Simulation summary

[HSE03] BaCu2S2 [#141]: computed E_gap = 2.51 eV; vs lab value: BaCu2S2 (α, Pnma): band gap = 2.3 eV
[HISS] SbAlF6 [#148] (remark: doubtful): harmonic mean of the directional hole effective masses = 3.310 m_e
[HSE06 hybrid DFT] NbVTa2 [Fm-3m] (remark: without LO-TO splitting): highest optical phonon frequency at Γ = 205 cm^-1
[DFT (PBEsol)] LaCuSnS3 [#11]: ε(0) = 24.7
[PET-OMat-S (machine-learned potential)] WAl [P-1]: enthalpy of formation = 0.02 eV atom⁻¹
[r2SCAN meta-GGA] Pb2HgZn3Te6 [#156]: density ρ = 6.256 g/cc, mean NN distance = 2.786 Å, lattice constant a = 4.447 Å, c lattice constant = 24.44 Å, mean distance d_avg of the 4 nearest atoms from the Pb site = 3.136 Å
[HSE06 hybrid DFT] BaSbO3 [#146] (remark: without LO-TO splitting): highest optical phonon frequency at Γ = 694 cm^-1; vs lab value: BaSbO3 (breathing-distorted cubic perovskite, Fm-3m): highest zone-centre phonon = 672 cm⁻¹ (powder, Raman scattering)
[PET-OMAD-S (machine-learned potential)] Ga5N2Sb3 [#44] (remark: without LO-TO splitting): highest optical phonon frequency at Γ = 605 cm^-1
[DFT (PBEsol)] CaAgMgSi2 [#119]: enthalpy of formation = -0.38 eV atom⁻¹
[PET-OMAD-S+D3(BJ) (machine-learned potential)] Au2CaSiSe2Te2 [C2] (remark: without LO-TO splitting): highest optical phonon frequency at Γ = 410 cm^-1
[DFT (PBEsol)] La3YO4F4 [#107]: ε(0) = 15.1
[WC] TaMoRhPt [#47]: average DOS within approximately ±0.2 eV of the Fermi level = 0.529 states/eV per atom, average Fermi velocity = 6.203 10⁵ m/s
[EAM (force field)] WPt2 [#71], uniaxial strain ε = -2.25% along [100]: E_strain = 4.534 meV per atom, uniaxial normal stress (compression negative) = -4.292 GPa
[DFT (PBEsol)] Nb3Mn2Fe [#123]: enthalpy of formation = -0.12 eV atom⁻¹
[DFT (PBEsol)] TaB2 [#141]: elastic constant C33 = 653.8 GPa, elastic constant C44 = 223.9 GPa, orientationally averaged unscreened plasma frequency = 8.795 eV, unscreened plasma energy in the basal plane = 8.967 eV, Drude plasma frequency for light polarized along c = 8.441 eV, ρ × λ (directional average) = 6.068 10⁻¹⁶ Ω m²
[DFT (PBEsol)] ScInW2O8 [#164]: shear modulus (VRH average) = 17.40 GPa, E_VRH = 45.15 GPa, elastic constant C11 = 90.16 GPa, elastic constant C12 = 44.26 GPa, elastic constant C13 = 18.52 GPa
[r2SCAN meta-GGA] KLiCu2Br4 [#23], uniaxial strain ε = -1% along [010]: min. optical phonon freq. at Γ (imag. as negative) = 36.94 cm^-1
[BLYP] FeNi2Te4 [C2/m], +2% biaxial strain in the (001) plane: average DOS within approximately ±0.2 eV of the Fermi level = 0.867 states/eV per atom
[r²SCAN+D3(BJ)] VN2S6 [#146], biaxial ε∥ = +0.75%, (0001) plane: volume = 17.4 Å3/atom
[DFT-LDA] Cs2PtF6 [#225]: volume = 18.1 Å3/atom
[HSE06 hybrid DFT] Nb6CN2 [P-31m] (remark: without LO-TO splitting): highest optical phonon frequency at Γ = 665 cm^-1
[rigid-ion Morse (force field)] Mg5ZnO6 [R32], +1% biaxial strain in the (0001) plane: volume = 11.4 Å3/atom
[r2SCAN meta-GGA] Zr2As [I4/mmm], +2% uniaxial strain along [001], other dimensions held (remark: without LO-TO splitting): highest optical phonon frequency at Γ = 284 cm^-1
[vdW-DF2] Sc4B2SbTe [P-6m2]: enthalpy of formation = -0.48 eV atom⁻¹
[DFT (PBEsol)] Na2Be2PAs [#187]: elastic constant C13 = 11.06 GPa, elastic constant C33 = 58.37 GPa, elastic constant C44 = 20.60 GPa, polycrystalline Poisson's ratio ν (Hill average) = 0.198, aggregate compressional wave velocity VP = 6.133 km/s, polycrystalline transverse sound velocity = 3.762 km/s
[SCAN] SrCa4CdS6 [#12]: computed direct gap Eg,dir = 3.160 eV
[MACE-MPA-0 (machine-learned potential)] trirutile ZnTa2O6, uniaxial strain ε = +1.5% along [001]: volume = 11.9 Å3/atom; vs lab value: unstrained ZnTa2O6 (Pbcn): volume = 11.32 Å³/atom (diffraction)
[r²SCAN+rVV10] Cu3Sn [P63/mmc], +1.5% biaxial strain in the (11-20) plane: volume = 14.0 Å3/atom; vs lab value: unstrained Cu3Sn (Cmcm): volume = 14.29 Å³/atom (293 K, diffraction)
[r2SCAN meta-GGA] SnGe [#51], 2 GPa: average DOS within approximately ±0.2 eV of the Fermi level = 0.053 states/eV per atom
[TM] GaB2P3 [P3m1]: volume = 14.1 Å3/atom
[r2SCAN meta-GGA] BaAl4GeSi2 [P4/mmm]: enthalpy of formation = -0.12 eV atom⁻¹
[BLYP] BaZrSi2O7 [#5] (remark: doubtful): harmonic mean of the directional hole effective masses = 3.493 m_e